Mn2PCl in Cm, +1.2% biaxial strain in the (001) plane by PBEsol → lattice constant a 5.166 Å, lattice constant b 2.993 Å, lattice constant c 7.613 Å, density 4.975 g/cm³, mean distance to the nearest neighbour 2.243 Å, shortest distance from P to its first shell of neighbours 2.197 Å
WMoGe2Si2 in P4mm, +1% uniaxial strain parallel to [110] by PBE → lattice constant a 3.296 Å, lattice constant c 8.071 Å, density 9.112 g/cm³, mean distance to the nearest neighbour 2.641 Å, shortest distance from Si to its first shell of neighbours 2.627 Å, longest distance from Si to its first shell of neighbours 2.763 Å
Cr2AsP7 in Cc by PBE → lattice constant a 5.231 Å, lattice constant b 10.87 Å, lattice constant c 11.14 Å, β of the conventional cell 94.60 °
Sr2HoMn3O7 (strontium holmium manganese oxide) in Pmmm by PBE+U → lattice constant a 3.818 Å, lattice constant b 4.022 Å, lattice constant c 11.68 Å
GaAlNAs in P3m1, +1.5% uniaxial strain parallel to [1-100] by PBEsol → lattice constant a 3.599 Å, lattice constant c 5.979 Å, density 4.647 g/cm³, mean distance to the nearest neighbour 2.058 Å, shortest distance from As to its first shell of neighbours 2.353 Å, longest distance from As to its first shell of neighbours 2.442 Å
intermetallic NaZn2 in P6/mmm, at 4 GPa by PBEsol → lattice constant a 4.529 Å, lattice constant c 2.779 Å, density 5.171 g/cm³, mean distance to the nearest neighbour 2.670 Å, shortest distance from Na to its first shell of neighbours 2.779 Å, longest distance from Na to its first shell of neighbours 2.961 Å
Hg3Co3B4O12 in R3 by PBE+U → lattice constant a 8.588 Å, lattice constant c 13.20 Å
Hg3CdS2Te2 in P4/mmm, at 6 GPa by PBE → lattice constant a 4.046 Å, lattice constant c 11.43 Å, density 9.170 g/cm³, mean distance to the nearest neighbour 2.807 Å, shortest distance from S to its first shell of neighbours 2.731 Å, longest distance from S to its first shell of neighbours 2.985 Å
Sn5Ge11 (tin germanide) in P3m1 by r2SCAN → lattice constant a 4.213 Å, lattice constant c 27.65 Å, density 5.442 g/cm³, mean distance to the nearest neighbour 2.527 Å, shortest distance from Sn to its first shell of neighbours 2.607 Å, longest distance from Sn to its first shell of neighbours 2.842 Å
TaNbCSi in R3m by r2SCAN → lattice constant a 3.170 Å, lattice constant c 19.48 Å, density 9.224 g/cm³, mean distance to the nearest neighbour 2.319 Å
Ni6MgAlC2 (nickel magnesium aluminum carbide) in P4/mmm, at 10 GPa by PBE → lattice constant a 3.731 Å, lattice constant c 7.490 Å, density 6.808 g/cm³, mean distance to the nearest neighbour 2.010 Å, shortest distance from Al to its first shell of neighbours 2.550 Å, longest distance from Al to its first shell of neighbours 2.638 Å
intermetallic AuSn2 in I4/mmm by PBEsol → lattice constant a 3.263 Å, lattice constant c 12.92 Å, density 10.49 g/cm³, mean distance to the nearest neighbour 2.982 Å, shortest distance from Au to its first shell of neighbours 2.982 Å, longest distance from Au to its first shell of neighbours 3.263 Å [experimental value: AuSn2 (Pbca): density 10.168 g/cm³ (296.9 K, specific gravity of alloy at this composition)]
EuCo2Si2 (europium cobalt silicide) in I4/mmm, (001)-plane biaxial strain: -2% by PBE → lattice constant a 3.836 Å, lattice constant c 10.24 Å, density 7.183 g/cm³, mean distance to the nearest neighbour 2.415 Å, shortest distance from Si to its first shell of neighbours 2.259 Å, longest distance from Si to its first shell of neighbours 2.259 Å [experimental value: unstrained EuCo2Si2 (I4/mmm): a = 3.913, c = 9.825 Å (30 K, synchrotron powder diffraction)]
TiMn2 in P63/mmc, -2.4% biaxial strain in the (0001) plane by PBE → lattice constant a 4.623 Å, lattice constant c 8.011 Å, density 7.067 g/cm³, mean distance to the nearest neighbour 2.433 Å, shortest distance from Mn to its first shell of neighbours 2.243 Å, longest distance from Mn to its first shell of neighbours 2.429 Å [experimental value: unstrained TiMn2 (MgZn2 type (C14), P63/mmc): a = 4.826, c = 7.924 Å]
Mg2Zn2Si4P3N5 in P1, +1% uniaxial strain along [100] by PBE → lattice constant a 5.413 Å, lattice constant b 5.983 Å, lattice constant c 6.881 Å, density 3.389 g/cm³, mean distance to the nearest neighbour 1.948 Å, shortest distance from P to its first shell of neighbours 2.221 Å
LaPb2TaO6 (lanthanum lead tantalum oxide) in C2/m, (001)-plane biaxial strain: -1.2% by r2SCAN → lattice constant a 9.950 Å, lattice constant b 5.833 Å, lattice constant c 6.320 Å, density 8.930 g/cm³, mean distance to the nearest neighbour 2.120 Å, shortest distance from Ta to its first shell of neighbours 1.968 Å
SrCuTiO4 (strontium copper titanium oxide) in I4mm by PBE → lattice constant a 3.742 Å, lattice constant c 12.02 Å, density 5.188 g/cm³, mean distance to the nearest neighbour 2.030 Å
Al3PN2 in Cmc21, -1.5% uniaxial strain along [001] by PBE → lattice constant a 10.23 Å, lattice constant b 5.815 Å, lattice constant c 5.292 Å, density 2.951 g/cm³, mean distance to the nearest neighbour 1.990 Å, shortest distance from N to its first shell of neighbours 1.912 Å
ZrTiO4 in P2/c by PBEsol → lattice constant a 5.475 Å, lattice constant b 5.493 Å, lattice constant c 5.754 Å, density 4.409 g/cm³, mean distance to the nearest neighbour 1.946 Å, β of the conventional cell 117.9 ° [experimental value: ZrTiO4 (orthorhombic, Pbcn): density 5.15 g/cm³ (theoretical density from unit cell)]
cubic SrTiO3, at 5 GPa by PBEsol → lattice constant a 3.863 Å, density 5.286 g/cm³, mean distance to the nearest neighbour 2.091 Å, shortest distance from Sr to its first shell of neighbours 2.731 Å, longest distance from Sr to its first shell of neighbours 2.731 Å, change in volume -2.517 % [experimental value: SrTiO3 (Pm-3m) at ambient pressure: a = 3.905 Å (diffraction), density 5.11 g/cm³ (theoretical full density)]
antiperovskite Ca3PbO by PBEsol → lattice constant a 4.806 Å, density 5.137 g/cm³, mean distance to the nearest neighbour 2.602 Å [experimental value: a = 4.85 Å (single crystal, 295 K, single-crystal X-ray diffraction)]
hemimorphite (H2Zn2SiO5) by r2SCAN → lattice constant a 8.418 Å, lattice constant b 10.75 Å, lattice constant c 5.085 Å, density 3.477 g/cm³, mean distance to the nearest neighbour 1.461 Å [experimental value: a = 8.37, b = 10.722, c = 5.118 Å (orthorhombic hemimorphite, single crystal, single-crystal X-ray diffraction, on the paper's own axes), density 3.45 g/cm³ (hemimorphite, mineral specific gravity)]
Ta2AsP in Imm2 by PBE → lattice constant a 3.380 Å, lattice constant b 3.421 Å, lattice constant c 11.60 Å, density 11.58 g/cm³, mean distance to the nearest neighbour 2.561 Å, shortest distance from As to its first shell of neighbours 2.613 Å
ZrGeSi2O8 in P2/m, (100)-plane biaxial strain: +1% by PBE → lattice constant a 4.421 Å, lattice constant b 2.919 Å, lattice constant c 9.091 Å, density 4.928 g/cm³, mean distance to the nearest neighbour 1.853 Å, shortest distance from Si to its first shell of neighbours 1.801 Å